Bi substituting for Si in BaCaCu2Si2 in P-3m1 (1 in 8) was studied in hybrid DFT (HSE06) (remark: doubtful), where its electronic density of states near the Fermi level (within about 0.4 eV) equals 0.349 states/eV per atom.

The neutral V_Ni defect (11-fold site) in Fe1 Ni5 P1 in No. 123 (28-atom simulation cell) was studied in DFT-PBEsol, where its electronic density of states near the Fermi level (within about 0.4 eV) equals 0.669 states/eV per atom, its spin polarization near E_F equals -30.88 %, its net magnetic moment of the simulation cell (spin only) equals 18.65 μ_B and its largest atomic spin magnetic moment equals 3.084 μ_B.

Ge5 Te1 Y8 in No. 82 was studied in DFT (LDA), where its electronic density of states near the Fermi level (within about 0.4 eV) equals 0.693 states/eV per atom.

Bi2 Mg10 Ni1 Rh7 in No. 44 (mid pair) was studied in r2SCAN-L (remark: doubtful: it includes the strain energy of another functional's geometry), where its pair binding energy (negative = bound) equals -0.015 eV.

Within DFT (r2SCAN), the neutral V_Ti defect in Rh2 Ti2 Y1 in No. 139 (25-atom host supercell, chemical potentials taken from the elemental phases) is found to have an E_f of 2.57 eV.

Al4 Fe1 Os1 in No. 26 was studied in r2SCAN+rVV10, where its electronic density of states near the Fermi level (within about 0.4 eV) equals 0.418 states/eV per atom, its spin polarization near E_F equals 15.31 % and its largest atomic spin magnetic moment equals 1.524 μ_B.

The (110) surface of RbK2P in Fm-3m (11.2 Å film) was studied in DFT-PBEsol, where its E_vac − E_CBM equals 2.09 eV.

The neutral N_i defect in Ga1 Pt1 Sr1 in No. 187 (24-atom host supercell, chemical potentials taken from the elemental phases) was studied in hybrid DFT (HSE06) (remark: doubtful: it includes the strain energy of another functional's geometry), where its E_f equals -0.27 eV.

the eta-AuSn4 (001) surface in No. 68 (thickness t = 13.0 Å) was studied in optB88-vdW (remark: doubtful), where its electronic density of states near the Fermi level (within about 0.2 eV) equals 0.451 states/eV per atom.

Hf2Ge in I4/mcm was studied in optB88-vdW, where its electronic density of states near the Fermi level (within about 0.4 eV) equals 0.447 states/eV per atom.

Within AM05, Cd substituting for Mg in Mg2AuAg in Fm-3m (1 in 16) (remark: doubtful: it includes the strain energy of another functional's geometry) is found to have a substitution energy of 0.49 eV.

A neutral C vacancy in KBC4N4 in I41/a (40-atom cell, from the pure elements) was studied in DFT (LDA) (remark: doubtful: it includes the strain energy of another functional's geometry), where its E_f equals 2.64 eV.

Within SCAN+rVV10, the Au1 Ge1 Zr4 (101) surface in No. 124 (thickness t = 6.3 Å) is found to have an electronic density of states near the Fermi level (within about 0.2 eV) of 1.191 states/eV per atom.

Within SevenNet-0 (machine-learned potential), the neutral V_Sr defect (site 2 of 2) in Ca1 F8 Sr3 in No. 139 (48-atom host supercell, chemical potentials taken from the elemental phases) is found to have an E_f of 12.34 eV.

The (100) surface of Rb2PdH4 in I4/mmm (6.0 Å film) was studied in hybrid DFT (HSE06), where its calculated band gap equals 4.03 eV.

A neutral Te-on-Sn antisite in SnTe2 in P-3m1 (27-atom cell, Te-rich) was studied in r2SCAN+D3(BJ) (remark: doubtful: the cell, or its vacuum, may be too small for this result), where its E_f equals 0.14 eV.

Within DFT (r2SCAN), the Hf6 Pt1 Te2 (10-10) surface in No. 189 (thickness t = 19.8 Å) is found to have a work function of 3.87 eV.

the Al1 Ga4 P3 Sb2 (010) surface in No. 8 (thickness t = 8.1 Å) was studied in DFT-PBEsol, where its calculated band gap equals 0.88 eV.

Within hybrid DFT (HSE06), the (110) surface of ZnSe in P42/mnm (12.1 Å film) (remark: doubtful: the cell's symmetry or starting geometry may have kept it from a lower structure) is found to have an E_vac − E_CBM of 4.66 eV. When ZnSe (F-43m) is measured, the electron affinity is 4.12 eV ((110) face, photoemission ionisation energy minus band gap).

Al1 In1 O3 in No. 62 was studied in DFT-PBEsol, where its heat of formation equals -2.33 eV atom⁻¹.

the Al12 Re1 (001) surface in No. 204 (thickness t = 3.7 Å) was studied in DFT (r2SCAN), where its nearest-neighbor distance averaged over all atoms equals 2.642 Å, its extent of the slab's atomic coordinates along the surface normal equals 2.751 Å and its separation of the closest pair of atoms equals 2.613 Å.

Within r2SCAN+rVV10, the (110) surface of Pb3SSeTe in C2/m (12.4 Å film) is found to have a specific surface energy of 0.40 J/m².

Within hybrid DFT (HSE06), the Ca1 Ga2 Ru1 (100) surface in No. 62 (thickness t = 11.0 Å) (remark: doubtful: it includes the strain energy of another functional's geometry) is found to have a specific surface energy of 1.33 J/m².

Within DFT (LDA), W2MoSe2S2Te2 in Cm is found to have a calculated band gap of 0.80 eV.

Within PET-OMAD-S (machine-learned potential), MgLa2Rh3Ga4 in P-4m2 is found to have a cell volume per atom of 19.0 Å^3/atom.

The Si_Ga defect in C2 Ga1 Nb3 in No. 194 (sublattice concentration 1/8) was studied in DFT (r2SCAN), where its substitution energy equals 0.24 eV.

The Ca_Sr defect in Sb2 Sr1 Zn1 in No. 129 (sublattice concentration 1/8) was studied in MACE-MPA-0 (machine-learned potential), where its substitution energy equals 0.21 eV.

Within hybrid DFT (HSE06), the Pd_Sn defect in stannite Cu2HgSnSe4 (sublattice concentration 1/5) (remark: doubtful: it includes the strain energy of another functional's geometry) is found to have a substitution energy of 1.98 eV.

the Co1 F4 Rb2 (001) surface in No. 139 (thickness t = 6.8 Å) was studied in DFT (r2SCAN), where its nearest-neighbor distance averaged over all atoms equals 2.263 Å, its extent of the slab's atomic coordinates along the surface normal equals 3.992 Å and its separation of the closest pair of atoms equals 1.996 Å.

Al2 O5 Si1 in No. 63 was studied in DFT (r2SCAN), where its heat of formation equals -3.10 eV atom⁻¹. Measurements on Al2 O5 Si1 (sillimanite, Pnma) find a formation enthalpy of -2587.8 kJ/mol (298 K).

Within DFT-PBEsol, a neutral Mg-on-Cr antisite in MgCr2Te4 in Fd-3m (28-atom cell) (remark: doubtful: the moment doesn't fit the electron count, so bands are partly filled on this k-mesh) is found to have a net magnetic moment of the simulation cell (spin only) of 20.34 μ_B and a largest atomic spin magnetic moment of 3.079 μ_B.

Within DFT-PBEsol, the Cs1 Hg1 Na1 Te2 (100) surface in No. 119 (thickness t = 11.9 Å) is found to have an E_vac − E_CBM of 3.55 eV.